Simulation summary

AlCa2Li (No. 123)
functional: PBEsol
average volume per atom: 27.3 Å^3/atom

barium cyanamide (No. 166)
functional: HSE06
average volume per atom: 20.4 Å^3/atom

PtSi (P213)
functional: r2SCAN
average volume per atom: 15.0 Å^3/atom
experimental value: PtSi (Pnma): volume 14.79 Å³/atom (diffraction)

Sb2Te3 (C2/m)
functional: optB86b-vdW
average volume per atom: 32.8 Å^3/atom
experimental value: Sb2Te3 (R-3m): volume 31.97 Å³/atom (302 K, diffraction)

KRh2P2 (I4/mmm)
functional: r2SCAN+rVV10
average volume per atom: 19.6 Å^3/atom
experimental value: volume 19.59 Å³/atom (diffraction)

ZnKP (No. 194)
functional: r2SCAN
average volume per atom: 24.2 Å^3/atom
experimental value: volume 24.48 Å³/atom (diffraction)

indium monosulfide (No. 62)
functional: r2SCAN+rVV10
average volume per atom: 25.9 Å^3/atom
experimental value: InS (Pnnm): volume 23.29 Å³/atom (diffraction)

Sr4Ba2N3H3 (No. 8)
functional: r2SCAN+rVV10
average volume per atom: 20.7 Å^3/atom

NbAlK2O5 (No. 194)
functional: r2SCAN
average volume per atom: 14.4 Å^3/atom

Sc2BaSi3O10 (No. 11)
functional: r2SCAN
average volume per atom: 12.4 Å^3/atom
experimental value: volume 12.37 Å³/atom (diffraction)

GaLiSiTe4 (No. 82)
functional: r2SCAN
average volume per atom: 31.3 Å^3/atom

NaAl(TeO3)F2 (P21/c)
functional: r2SCAN
average volume per atom: 14.0 Å^3/atom

Ga2Ag2TeSe3 (No. 5)
functional: HSE06+D3
average volume per atom: 25.2 Å^3/atom

MgTeO4 (No. 65)
functional: r2SCAN+rVV10
average volume per atom: 11.0 Å^3/atom

IrGeAs3 (No. 4)
functional: r2SCAN
average volume per atom: 19.0 Å^3/atom

Mo3ZnMgO8 (No. 186)
functional: r2SCAN
average volume per atom: 10.9 Å^3/atom